First-principles data

* B₁₈CrHf₈ (R3̄m): r2SCAN enthalpy of formation -1.0 eV per atom
* Al₂AuCuGa₂ (R3̄m): r2SCAN ρ_calc 7.41 g/cc, E_hull (compound itself excluded from the hull) 42 meV/atom, crystal binding energy relative to isolated atoms 3.61 eV per atom, density of states at the Fermi level 0.28 per eV per atom
* Ge₃Ti₅ (P6₃/mcm): r2SCAN ρ_calc 5.92 g/cc, crystal binding energy relative to isolated atoms 5.13 eV per atom, density of states at the Fermi level 0.551 per eV per atom
* B₄C₂O₁₂Sb₂ (P1̄): r2SCAN+rVV10 ρ_calc 3.54 g/cc, E_hull (compound itself excluded from the hull) 88 meV/atom, crystal binding energy relative to isolated atoms 5.91 eV per atom
* N₆WZr₃ (Ia3̄), (111) facet: r2SCAN surface energy 1.2 J m-2
* Mn₂N₃P (Cmc2₁): r2SCAN energy lowering from the trial's own spin structure to the most stable one found, whether collinear or non-collinear 0.5 meV per magnetic atom, energy lowering due to spin noncollinearity with the structure frozen 0.0 meV per magnetic atom, spin-spin angle θij of the nearest noncollinear pair 150 °, energy lowering from the most stable collinear to a non-collinear spin structure 0.5 meV per magnetic atom, energy gain of noncoplanar order over the lowest coplanar or collinear state 0.0 meV per magnetic atom, stabilisation of the most favourable collinear or non-collinear magnetic structure with respect to FM 315 meV per magnetic atom
* Mg2Sc2Te5 (P-3m1): r2SCAN+rVV10 magnetization M 0.0 μ_B/atom
* CsCuNi₃O₈ (P6₃/mmc): r2SCAN+U bulk modulus K 58 GPa
* AsRb₃S₃Te (Pnma): r2SCAN magnetization M 0.0 μ_B/atom
* AlHfIrZn (F4̄3m): r2SCAN enthalpy of formation -0.7 eV per atom
* Lu₂NiO₅ (P2₁/c): r2SCAN+U calculated Eg (direct) 0.79 eV
* B₂Mo₂O₉ (Pm): r2SCAN bulk modulus K 28 GPa
* DyNiO₄Pt (P1̄): r2SCAN+U (remark: 4f moments left out; the magnetic order is undecided) maximum local moment m_max 1.24 Bohr magnetons, saturation magnetization 0.08 T, absolute spin polarisation at the Fermi level 41 %, magnetic energy difference ΔE = E_other − EFM (lowest-energy other order) 1 meV per magnetic atom
* SrO₂ (strontium dioxide) (Cmmm): HSE06 calculated Eg (direct) 5.10 eV, bandgap calculated with spin–orbit coupling (SOC) 4.75 eV
* CaFeO₃ (calcium ferrate(IV)) (R3̄c): r2SCAN+U magnetization M 0.8 μ_B/atom
* IrO₃ (iridium(VI) oxide) (Fd3̄m): r2SCAN magnetization M 0.0 μ_B/atom
* Ga₂S₅SrZn (Pna2₁): r2SCAN mean atomic volume 23 Å^3/atom
* La₂Mn₂O₄P₂Th (I4/mmm), (107) facet: r2SCAN (remark: perhaps lowered by a distortion) surface energy 1.7 J m-2
* Cu3ScO3 (Pccm): r2SCAN enthalpy of formation -1.6 eV per atom
* Au₄NiS₃ (P2): r2SCAN+rVV10 magnetization M 0.0 μ_B/atom
* BiCrO₃ (bismuth chromite) (R3c): r2SCAN maximum local moment m_max 2.36 Bohr magnetons, saturation magnetization 0.00 T, magnetic energy difference ΔE = E_other − EFM (lowest-energy other order) -24 meV per magnetic atom; vs observed: BiCrO3 (C2/c): saturation moment per atom = 0.01 μB (in a saturating field, approximate weak net moment of antiferromagnet, below 120 K); BiCrO3 (monoclinic distorted perovskite, C2/c): ordered moment = 2.55 μB (powder, for Cr, neutron diffraction)
* Cs₂HgO₄Sn (I4̄): HSE06 calculated Eg 2.5 eV
* spinel nickel orthogermanate, transition: Néel: HSE06 fit to orders paramagnetic Curie temperature θp by energy-mapping analysis with HSE06 13 K; vs observed: Curie-Weiss temperature = -200 K (spinel, approximate, Curie-Weiss fit above 900 K, magnetic susceptibility)
* BiMnRhSe₄ (P2₁/m): r2SCAN+rVV10 magnetization M 0.0 μ_B/atom
* V5O8 (Cc): r2SCAN+U energy of the lowest non-altermagnetic order relative to the lowest altermagnetic order -6.9 meV per magnetic atom
* Ga₂Si (P6₃/mmc): r2SCAN mean atomic volume 21 Å^3/atom
* BS₃Sr (P1̄), nonmagnetic calculation: r2SCAN mean atomic volume 25 Å^3/atom
* Cu5FeO4 (C2): HSE06 maximum local moment m_max 3.68 Bohr magnetons, saturation magnetization 0.00 T, magnetic energy difference ΔE = E_other − EFM (lowest-energy other order) -266 meV per magnetic atom
* LaNi₂Te₅Y (P4mm): r2SCAN+rVV10 mean atomic volume 26 Å^3/atom
* S₃SnZr (Pnma), (102) facet: r2SCAN surface energy 0.1 J m-2
* CuMn₂ (I4/mmm), (103) facet: r2SCAN work function φ 4.4 eV
* AuO₆Ru₂Y (P1): r2SCAN enthalpy of formation -1.6 eV per atom